Computed values

Li4TeO5 [P-1, no. 2]
functional: r²SCAN
number of electrons in occupied 5s states per Te atom: 0.7
centroid of the occupied Te 5s PDOS (E_VBM = 0): -8.89 eV
number of electrons in occupied 5p states per Te atom: 1.3
centroid of the occupied Te 5p PDOS (E_VBM = 0): -4.97 eV
number of electrons in occupied 2p states per O atom: 5.2
centroid of the occupied O 2p PDOS (E_VBM = 0): -1.95 eV

RhPt3Al [Cmcm]
functional: r²SCAN
Bader partial charge averaged over Rh sites: -0.27 e
Bader partial charge averaged over Pt sites: -0.63 e
Bader partial charge averaged over Al sites: 2.17 e

CaGeF6 [P312, no. 149]
functional: HSE
calculated direct gap E_g^dir: 8.96 eV
calculated band gap with SOC: 8.92 eV

ZnGa7 [Fm-3m, no. 225]
functional: r²SCAN
interband part of Im ε(ω) at a photon energy of 3 eV: 4.1
interband part of Im ε(ω) at a photon energy of 5 eV: 0.86

Sn4AsSe3 [I4/mmm, no. 139]
functional: r2SCAN+rVV10
L*: 85
CIELAB a*: -3
b* coordinate in CIELAB colour space: 0.00
chroma in the CIE L*a*b* colour space: 3

LaPO4 [I4_1/a, no. 88]
functional: r²SCAN
formation energy relative to the convex hull: 59 meV atom⁻¹
cohesive energy per atom: 6.35 eV per atom
theoretical density: 5.23 g cm⁻³
experiment: LaPO4 (monazite, P21/c): density = 5.08 g/cm³ (calculated from cell)

Mg3O(CO3)2 [I-42m, no. 121]
functional: r²SCAN
nearest-neighbour C–O distance: 1.27 Å
nearest-neighbour Mg–O distance: 1.92 Å

Sc4Cu2In5 [P2/m]
functional: r²SCAN
ω_p: 3.89 eV
rms band velocity at the Fermi level: 4.92 ×10⁵ m/s
ρ·λ: 16.9 ×10⁻¹⁶ Ω m²
min. plasma freq.: 2.71 eV
max. plasma freq.: 5.15 eV
product of resistivity and electron mean free path along the most favourable axis: 10.0 ×10⁻¹⁶ Ω m²

Y2Pt6B [Fm-3m, no. 225]
functional: r²SCAN
volume per atom: 16.4 Å³/atom

Sc2AlSi2 [P4/mbm]
functional: r²SCAN
interband part of Im ε(ω) at a photon energy of 0.5 eV: 32
interband part of Im ε(ω) at a photon energy of 0.75 eV: 29
interband part of Im ε(ω) at a photon energy of 1 eV: 25
interband part of Im ε(ω) at a photon energy of 1.25 eV: 25
interband part of Im ε(ω) at a photon energy of 1.5 eV: 21
interband part of Im ε(ω) at a photon energy of 2 eV: 22

EuYNi2Ge4 [Amm2, no. 38]
functional: r²SCAN
mean Bader atomic volume of europium: 18.6 Å^3
mean Bader atomic volume of yttrium: 15.9 Å^3
mean Bader atomic volume of nickel: 14.5 Å^3
mean Bader atomic volume of germanium: 20.4 Å^3

PbMg3Cl8 [R-3m, no. 166]
functional: r2SCAN shifted to the HSE06 gap+SOC
optical absorption edge at 1 μm⁻¹ (direct transitions only): 4.64 eV
calculated energy difference ΔE (absorption onset minus band gap): 0.44 eV
optical absorption edge at 10 μm⁻¹ (direct transitions only): 4.64 eV
α at 589 nm (direct transitions only): 0.00 per μm
photovoltaic efficiency limit of a 0.5 μm film from direct optical transitions: 0.0 %

Li4IrO5 [P-1]
functional: r²SCAN
magnetization M: 0.00 μB/atom

BaCa2LaPt [P4/mmm]
functional: r²SCAN
number of electrons in occupied 5d states per Pt atom: 9.2
Pt 5d-band center vs. E_F (occupied states): -3.51 eV

KMnAcCl6 [P-31c]
functional: r2SCAN+U+rVV10
Néel transition temperature: 0.38 K
mean-field transition temperature T_MF: 0.52 K
Curie–Weiss θ: -0.52 K
total magnon bandwidth W_mag: 0.054 meV
highest magnon speed: 0.052 km/s
minimum spin-wave velocity: 0.02 km/s

CaPd3 [I4/mmm, no. 139]
functional: r²SCAN
ω_p: 3.65 eV
rms band velocity at the Fermi level: 3.71 ×10⁵ m/s
ρ·λ: 19.2 ×10⁻¹⁶ Ω m²
min. plasma freq.: 2.49 eV
max. plasma freq.: 4.11 eV
product of resistivity and electron mean free path along the most favourable axis: 15.6 ×10⁻¹⁶ Ω m²

SrBi7Ti6O24 [P1]
functional: r²SCAN
effective mass of holes at 12° to the b-axis: 1.5 mₑ
valence-band hole effective mass at an angle of 11° to a: 3.3 mₑ

Sr2BeHfS5 [Cmc2_1, no. 36]
functional: HSE
calculated VBM–CBM gap: 1.91 eV

Y3Rh7Pd2 [R-3m, no. 166]
functional: r²SCAN
optical absorption per unit volume of a small spherical particle in water between 400 and 700 nm: 13 μm²/μm³
optical absorption per unit volume of a small spherical particle in water between 700 and 1350 nm: 3.4 μm²/μm³

Ca2RhSn8 [P4/mmm]
functional: r²SCAN
volume per atom: 25.1 Å³/atom

Bi2OSe2 [P4/nmm, no. 129]
functional: r2SCAN shifted to the HSE06 gap+SOC
index of refraction at 589 nm for light polarized perpendicular to the c-axis: 3.57
refractive index for 589 nm light polarised parallel to the c-axis: 3.59

NiPt3Si4 [P2_1/m, no. 11]
functional: r²SCAN
elastic stiffness constant C11: 296 GPa
elastic stiffness constant C12: 146 GPa
elastic stiffness constant C13: 129 GPa
elastic stiffness constant C22: 264 GPa
elastic stiffness constant C23: 151 GPa
elastic stiffness constant C33: 293 GPa

MgTeO4 [P2_1/c, no. 14]
functional: r²SCAN
effective mass of electrons at an angle of 2° to the normal of the ab plane: 0.40 mₑ
effective electron mass at 2° to the a direction: 0.44 mₑ
electron effective mass along the b axis: 0.57 mₑ

Bi6ZnO4(AsO4)4 [P1, no. 1]
functional: r²SCAN
conduction-band effective mass: 1.20 mₑ

TaO2 [I4_1/a, no. 88]
functional: HSE
calculated VBM–CBM gap: 1.12 eV
experiment: TaO2 (P42/mnm): band gap = 0.3 eV (film, spectroscopic ellipsometry)

Y3PtAl3Sn2 [P-62m, no. 189]
functional: r²SCAN
unscreened free-electron (Drude) plasma energy: 3.30 eV
lowest bare plasma energy over all polarisations: 2.73 eV
lowest-energy plasmon: 14.37 eV
solar absorptance α_s (opaque): 50 %
light transmittance τ_v of a 10 nm layer: 21 %
bandwidth of hyperbolic dispersion: 0.00 eV

Ta10Ge6C [P-31m]
functional: r²SCAN
remark: metallic, and in good metals electrons carry most of the heat
bulk/shear modulus ratio: 1.94
longitudinal sound velocity: 5.13 km/s
transverse speed of sound: 2.84 km/s
Debye velocity: 3.16 km/s
θ_D: 376 K
minimum lattice thermal conductivity: 0.96 W m-1 K-1

Ti6Co2Rh [Immm, no. 71]
functional: r²SCAN
heat of formation: -0.31 eV per atom

Sc4Ru2CuZn [R-3m, no. 166]
functional: r²SCAN
ω_p: 4.61 eV
rms band velocity at the Fermi level: 4.78 ×10⁵ m/s
ρ·λ: 11.9 ×10⁻¹⁶ Ω m²
min. plasma freq.: 4.60 eV
max. plasma freq.: 4.62 eV
product of resistivity and electron mean free path along the most favourable axis: 11.9 ×10⁻¹⁶ Ω m²

C6H8AgN3O2 [P2_1, no. 4]
functional: HSE
calculated direct gap E_g^dir: 5.27 eV
calculated band gap with SOC: 5.25 eV

Ca2PdGe [Amm2, no. 38]
functional: r²SCAN
reflectance dip wavelength: 450 nm
reflectance at the dip minimum: 41 %

LiPaSb2S6 [R3, no. 146]
functional: r2SCAN+rVV10
m_e* (DOS): 22 mₑ
effective conduction band density of states (300 K): 2.6e+21 cm⁻³
energy difference between the first and second conduction bands: 0.00 eV
effective mass of a hole (m*_h): 1.6 mₑ
density-of-states mass m_d* for holes: 1.6 mₑ
N_v at 300 K: 4.9e+19 cm⁻³